Computed values

According to r2SCAN, ZnCdSn2P3As (P1) (+2% biaxial strain in the (001) plane) has a volume per atom of 25.1 Å^3/atom.
At the PET-OMAD-S (machine-learned potential) level, CuMgP (#186) (remark: doubtful: it relaxed to a cell whose proportions differ from the given one's by over 8%) shows a volume per atom of 15.2 Å^3/atom.
According to HSE06, AlPtRuNb (#119) has a volume per atom of 14.9 Å^3/atom.
At the HSE06 level, rock-salt ZnS (#225) shows a volume per atom of 16.4 Å^3/atom. Experiment gives ZnS (16-layer polytype, P63mc) a volume of 19.78 Å³/atom (diffraction).
According to N12, Pd$_{2}$P$_{4}$S$_{5}$O$_{7}$ (#1) has a volume per atom of 16.8 Å^3/atom.
According to vdW-DF3-opt2, Al$_{3}$NPAs (#44) (-2% biaxial strain in the (001) plane) has a volume per atom of 17.0 Å^3/atom.
At the r2SCAN level, GaBP2 (R3m) (+1% biaxial strain in the (0001) plane) shows a volume per atom of 16.1 Å^3/atom.
At the HSE06 level, GaKGe (#194) shows a volume per atom of 28.5 Å^3/atom.
According to HSE06, ZnBaO$_{2}$ (#152) (-2% uniaxial strain along [1-100]) has a volume per atom of 16.7 Å^3/atom. In experiments on unstrained ZnBaO2 (P3121), the volume is 16.84 Å³/atom (diffraction).
According to r2SCAN, Ge$_{5}$Si (#156) (+1.6% uniaxial strain along [0001]) has a volume per atom of 22.6 Å^3/atom.
According to r2SCAN, LaKO$_{2}$ (#166) has a volume per atom of 18.5 Å^3/atom. As measured, it has a volume of 18.49 Å³/atom (diffraction).
At the PBEsol level, Au$_{2}$InSb (#6) shows a volume per atom of 21.4 Å^3/atom.
According to rVV10, Sb$_{2}$AsP$_{9}$ (#1) has a volume per atom of 22.4 Å^3/atom.
At the r2SCAN level, VTiCSi (#164) shows a volume per atom of 12.0 Å^3/atom.
At the PET-MAD-S 1.6 (machine-learned potential) level, CTiV (#164) (4 + 4 superlattice) shows a volume per atom of 11.9 Å^3/atom.
According to rev-vdW-DF2, Ge$_{2}$SSe$_{3}$ (#2) has a volume per atom of 23.0 Å^3/atom.
According to HISS, Ga$_{2}$InBAs$_{3}$P (#8) has a volume per atom of 20.6 Å^3/atom.
At the PET-OMat-S (machine-learned potential) level, AlGaP$_{2}$ (#115) (-1.5% uniaxial strain along [100]) shows a volume per atom of 20.7 Å^3/atom.
According to optB88-vdW, CuHg$_{5}$ (#123) has a volume per atom of 23.5 Å^3/atom.
According to PBEsol, MgZn3O4 (I-42m) (-0.5% uniaxial strain along [100]) has a volume per atom of 11.8 Å^3/atom.
According to PBEsol, HfZrN$_{2}$ (#51) has a volume per atom of 11.6 Å^3/atom.
At the r2SCAN level, Heusler AlRu$_{2}$Nb (+0.5% uniaxial strain along [111]) shows a volume per atom of 14.6 Å^3/atom. When unstrained AlRu2Nb (Fm-3m) is measured, the volume is 14.43 Å³/atom (diffraction).
According to LDA, Sc$_{2}$BaAs$_{2}$ (#139) has a volume per atom of 25.1 Å^3/atom.
At the PET-OMAD-S (machine-learned potential) level, Zn3S2Te (P63mc) shows a volume per atom of 22.0 Å^3/atom.
According to PBEsol, SbPO$_{5}$ (#129) has a volume per atom of 11.5 Å^3/atom. Experimentally, SbPO5 (C2/c) has a volume of 12.35 Å³/atom (diffraction).
According to mBEEF, Mg3ZnO4 (P3m1) has a volume per atom of 11.9 Å^3/atom.
According to r2SCAN, Al$_{2}$In$_{3}$P$_{3}$Sb$_{2}$ (#160) has a volume per atom of 27.1 Å^3/atom.
At the PET-MAD-S 1.6 (machine-learned potential) level, Ge$_{3}$Si$_{2}$C (#119) (+0.5% biaxial strain in the (001) plane) shows a volume per atom of 18.1 Å^3/atom.
According to HISS, CuPt$_{3}$ (#123) has a volume per atom of 14.3 Å^3/atom.
According to r²SCAN+SOC, V$_{2}$ZrC (#194) has a volume per atom of 13.8 Å^3/atom.
At the r2SCAN level, CuAg$_{2}$Mo$_{2}$ (#107) (at 4 GPa) shows a volume per atom of 14.9 Å^3/atom.
At the PBEsol level, Na$_{4}$Fr$_{4}$Te$_{3}$Se (#107) shows a volume per atom of 38.5 Å^3/atom.